First-principles data

PBEsol run on tetragonal Si₇C in P4̄m2, (110) plane strained biaxially by -2.4% (remark: without LO-TO splitting) finished: top zone-centre optical mode = 572 1/cm
PET-MAD-S 1.6 (machine-learned potential) run on tetragonal TiCu₂Ga in P4/mmm (remark: without LO-TO splitting) finished: top zone-centre optical mode = 293 1/cm
PBEsol run on trigonal ordered MgSe₀.₅Te₀.₅ in P3m1, shear strain of +2.25% between the [0001] and [11̄00] directions (remark: without LO-TO splitting) finished: top zone-centre optical mode = 292 1/cm
PBEsol run on orthorhombic La₂AlSi in Amm2 (remark: without LO-TO splitting) finished: top zone-centre optical mode = 342 1/cm
PBEsol run on orthorhombic antimony pentoxide (Sb₂O₅) in Fdd2, (001) plane strained biaxially by +2% (remark: without LO-TO splitting) finished: top zone-centre optical mode = 832 1/cm
PBEsol run on orthorhombic Zr₃NiO in Cmcm, (010) plane strained biaxially by +0.75% (remark: without LO-TO splitting) finished: top zone-centre optical mode = 428 1/cm
PBEsol run on tetragonal ordered Ca₀.₂₅Sr₀.₇₅S in P4/mmm, (100) plane strained biaxially by +3% (remark: without LO-TO splitting) finished: top zone-centre optical mode = 254 1/cm
PET-MAD-S 1.6 (machine-learned potential) run on Nb3Ru2Cu in P4/mmm (remark: without LO-TO splitting) finished: top zone-centre optical mode = 197 1/cm
PET-OMAD-S+D3(BJ) (machine-learned potential) run on monoclinic ordered Sn₀.₅Ge₀.₅Se₂ in C2/m, (100) plane strained biaxially by +0.75% (remark: doubtful: it relaxed to a cell whose proportions differ from the given one's by over 8%; without LO-TO splitting) finished: top zone-centre optical mode = 247 1/cm
HSE06 run on trigonal Ta₂Fe in P3̄m1, under 2.5 GPa pressure (remark: without LO-TO splitting) finished: top zone-centre optical mode = 253 1/cm
PET-MAD-S 1.6 (machine-learned potential) run on orthorhombic HfMoTi₂N₄ in Pmm2 (remark: without LO-TO splitting) finished: top zone-centre optical mode = 700 1/cm
BEEF-vdW run on W in Pm-3n (remark: without LO-TO splitting) finished: top zone-centre optical mode = 247 1/cm
LDA run on CsCl-type cesium iodide, under 0.5 GPa pressure (remark: without LO-TO splitting) finished: top zone-centre optical mode = 74 1/cm; vs experimental value: CsI (Pm-3m) at ambient pressure: highest zone-centre phonon 63.7 cm⁻¹ (give or take 1.7)
MACE-MPA-0 (machine-learned potential) run on cubic LaYInCd in F4̄3m (remark: without LO-TO splitting) finished: top zone-centre optical mode = 119 1/cm
LDA run on tetragonal YRuSi in P4/nmm (remark: without LO-TO splitting) finished: top zone-centre optical mode = 358 1/cm
PET-OMAD-S (machine-learned potential) run on SrTlAlTeSe3 in Aem2 (remark: without LO-TO splitting) finished: top zone-centre optical mode = 351 1/cm